{"compound": "GdB2O4(OH)", "space_group": "P21, no. 4", "method": "an estimate of Ce³⁺'s light (r2SCAN+U ΔSCF and a learned potential's force constants)", "estimated Stokes shift for trivalent cerium [eV]": 0.25, "estimated FWHM of each of the two Ce³⁺ emission bands at room temperature [meV]": 218}
{"compound": "Li2SrSiS4", "space_group": "I-42m", "method": "an estimate of Ce³⁺'s light (r2SCAN+U ΔSCF and a learned potential's force constants)", "estimated Stokes shift for trivalent cerium [eV]": 0.10, "estimated FWHM of each of the two Ce³⁺ emission bands at room temperature [meV]": 128}
{"compound": "BaGa2I6", "space_group": "P42/m", "method": "an estimate of Ce³⁺'s light (r2SCAN+U ΔSCF and a learned potential's force constants)", "estimated Stokes shift for trivalent cerium [eV]": 0.07, "estimated FWHM of each of the two Ce³⁺ emission bands at room temperature [meV]": 99}
{"compound": "Cs2CaF4", "space_group": "I4/mmm, no. 139", "method": "an estimate of Ce³⁺'s light (r2SCAN+U ΔSCF and a learned potential's force constants)", "estimated Stokes shift for trivalent cerium [eV]": 0.26, "estimated FWHM of each of the two Ce³⁺ emission bands at room temperature [meV]": 206}
{"compound": "Gd2SiO5", "space_group": "P21/c, no. 14", "method": "an estimate of Ce³⁺'s light (PBEsol ΔSCF and a learned potential's force constants)", "estimated Stokes shift for trivalent cerium [eV]": 0.18, "estimated FWHM of each of the two Ce³⁺ emission bands at room temperature [meV]": 174}
{"compound": "LaP3O9", "space_group": "C2221, no. 20", "method": "an estimate of Ce³⁺'s light (r2SCAN+U ΔSCF and a learned potential's force constants)", "estimated Stokes shift for trivalent cerium [eV]": 0.10, "estimated FWHM of each of the two Ce³⁺ emission bands at room temperature [meV]": 132}
{"compound": "Ba2CdBr6", "space_group": "P21/c", "method": "an estimate of Ce³⁺'s light (r2SCAN+U ΔSCF and a learned potential's force constants)", "estimated Stokes shift for trivalent cerium [eV]": 0.17, "estimated FWHM of each of the two Ce³⁺ emission bands at room temperature [meV]": 158}
{"compound": "Ca2YSbO6", "space_group": "R-3, no. 148", "method": "an estimate of Ce³⁺'s light (r2SCAN+U ΔSCF and a learned potential's force constants)", "estimated Stokes shift for trivalent cerium [eV]": 0.58, "estimated FWHM of each of the two Ce³⁺ emission bands at room temperature [meV]": 315}
{"compound": "Y3O4Br", "space_group": "Cmcm, no. 63", "method": "an estimate of Ce³⁺'s light (PBEsol ΔSCF and a learned potential's force constants)", "estimated Stokes shift for trivalent cerium [eV]": 0.20, "estimated FWHM of each of the two Ce³⁺ emission bands at room temperature [meV]": 185}
{"compound": "Gd(SO4)F", "space_group": "P21/c, no. 14", "method": "an estimate of Ce³⁺'s light (PBEsol ΔSCF and a learned potential's force constants)", "estimated Stokes shift for trivalent cerium [eV]": 0.38, "estimated FWHM of each of the two Ce³⁺ emission bands at room temperature [meV]": 245}
{"compound": "Ba2ZnSi2O7", "space_group": "C2/c", "method": "an estimate of Ce³⁺'s light (r2SCAN+U ΔSCF and a learned potential's force constants)", "estimated Stokes shift for trivalent cerium [eV]": 0.21, "estimated FWHM of each of the two Ce³⁺ emission bands at room temperature [meV]": 193}
{"compound": "Ca2ZrO4", "space_group": "Pbam, no. 55", "method": "an estimate of Ce³⁺'s light (PBEsol ΔSCF and a learned potential's force constants)", "estimated Stokes shift for trivalent cerium [eV]": 0.30, "estimated FWHM of each of the two Ce³⁺ emission bands at room temperature [meV]": 234}
{"compound": "Gd(OH)2Cl", "space_group": "P21/m, no. 11", "method": "an estimate of Ce³⁺'s light (PBEsol ΔSCF and a learned potential's force constants)", "estimated Stokes shift for trivalent cerium [eV]": 0.70, "estimated FWHM of each of the two Ce³⁺ emission bands at room temperature [meV]": 334}
{"compound": "GdAlF6", "space_group": "Fm-3m", "method": "an estimate of Ce³⁺'s light (r2SCAN+U ΔSCF and a learned potential's force constants)", "estimated Stokes shift for trivalent cerium [eV]": 0.14, "estimated FWHM of each of the two Ce³⁺ emission bands at room temperature [meV]": 154}
{"compound": "Ca4NF5", "space_group": "P2/m, no. 10", "method": "an estimate of Ce³⁺'s light (PBEsol ΔSCF and a learned potential's force constants)", "estimated Stokes shift for trivalent cerium [eV]": 0.34, "estimated FWHM of each of the two Ce³⁺ emission bands at room temperature [meV]": 238}
{"compound": "LaCuOS", "space_group": "P4/nmm, no. 129", "method": "an estimate of Ce³⁺'s light (r2SCAN+U ΔSCF and a learned potential's force constants)", "estimated Stokes shift for trivalent cerium [eV]": 0.32, "estimated FWHM of each of the two Ce³⁺ emission bands at room temperature [meV]": 233}